Simulation summary

At the r2SCAN+rVV10 level, the Cd3ZnS4(110) surface (I-42m) shows a semilocal ionisation potential IP = E_vac − EV of 6.30 eV and a CBM depth below vacuum (semi-local functional) of 4.54 eV.
At the r2SCAN level, GaAs grown at 400 °C with anion share 0.5, incorporating 25% AlAs and 10^18.55 cadmium atoms per cm³ shows a log10 of the hole concentration in cm⁻³ of 18.27 and a supersaturation in energy terms of 0.128 eV.
According to r²SCAN, BaSr3ZnF10 (I4mm) has a ρ_calc of 4.82 g/cm3 and an atomization energy per atom of 5.06 eV per atom.
According to HSE06, RbNb(BO3)2 (R-3m) has a calculated lowest direct bandgap of 3.80 eV.
At the PBE level, the (0001) surface of Sr2LaCu4 (R-3m) shows a surface formation energy of 0.26 J m⁻².
At the RPBE level, +2% strained Os(0001) at 1000 Pa and 25 °C shows a lowest second-layer exchange energy of 0.00 eV and a barrier to reaction between OH and H of 0.86 eV.
According to PBEsol, Ti/GaP(110) has an interfacial work of separation of 8.40 J m⁻² and a Fermi-level pinning factor S of 0.083.
At the r2SCAN+rVV10 level, NaInSnO4 (Pnma) shows an effective mass of electrons of 0.28 m0.
According to PBE, the Rh(111) surface (Fm-3m) has an electron work function of 5.14 eV. When it is measured, the work function is 5.6 eV ((111) face).
According to r²SCAN, LaMo2As2 (Immm) has a ΔHf of -0.64 eV per atom.
At the PBEsol level, Th5O8Te2 (I4/mmm) shows a volume of 17.2 Å3/atom.
According to r²SCAN, the BaRu2B2(110) surface (Fddd) has a surface formation energy of 1.27 J m⁻².
At the r²SCAN level, L11 PtCu shows a magnetization M of 0.00 Bohr magnetons per atom.
At the HSE06 level, Ruddlesden-Popper Ba2PbO4 shows a calculated lowest direct bandgap of 3.17 eV.
According to PBEsol, Si: silicon with 2 Si added, in charge state +2, structure 4d6a33 has a ΔE vs. initial structure of -0.98 eV.
At the r²SCAN level, the K2SnO3(011) surface (Pnma) shows a surface formation energy of 0.44 J m⁻².